Computed values

At the DFT (r2SCAN) level, ZnMgBaSe3 [Cmcm] shows a mean high-frequency relative permittivity of 5.746 and an orientationally averaged refractive index in the long-wavelength limit of 2.397. At the hybrid DFT (HSE06) level, Ti3ScSb2P2 [P3m1] shows a volume per atom of 18.5 Å^3/atom. According to DFT (PBEsol), In2B2N2SbAs [Cm] has a formation energy from the elements of 0.04 eV/atom. According to hybrid DFT (HSE06), TaLaPO [P4/nmm] has a formation energy from the elements of -2.06 eV/atom. According to MS-PBEl, CuSrP [P-6m2] has a volume per atom of 21.2 Å^3/atom. According to GW (G₀W₀@r²SCAN), GaAl3N4 [P-43m] (+1.5% biaxial strain in the (001) plane, other dimensions held) has a calculated Eg^dir of 4.886 eV. Measurements on Al0.75Ga0.25N (alloy, wurtzite, P63mc) find a band gap of 5.25 eV (film, 300 K, deep-UV photoluminescence). According to DFT (r2SCAN), TaInO4 [C2/m] (lattice parameters set to InVO4 values) (remark: without LO-TO splitting) has a highest-frequency Γ mode without LO–TO splitting of 1040 cm^-1. As measured, unstrained TaInO4 (P2/c) has a highest zone-centre phonon of 829 cm⁻¹ (powder, Raman scattering). At the hybrid DFT (HSE06) level, Ni2ReTi3 [P4/mmm] (uniaxial [100] strain of +3%, laterally clamped) shows a softest optical mode frequency at q = 0 (negative if unstable) of 94.36 cm^-1.